Computed values

RuAg2O2F4 (space group C2/m), -1% (010) biaxial strain
functional: TPSSh
theoretical band gap Eg: 1.58 eV

cadmium selenide (CdSe) (space group I-43m)
functional: evGW0@r2SCAN
theoretical band gap Eg: 2.20 eV
experiment: CdSe (hexagonal (α)): band gap = 1.7 eV (direct)

magnesium germanium nitride (MgGeN2) (space group Cm)
functional: DD-r2SCANH
theoretical band gap Eg: 3.31 eV
experiment: MgGeN2 (Pna21): band gap = 4.28 eV (film, optical transmittance)

Mn2Pd4InPb (space group R-3m)
functional: HSE06
theoretical band gap Eg: 0.00 eV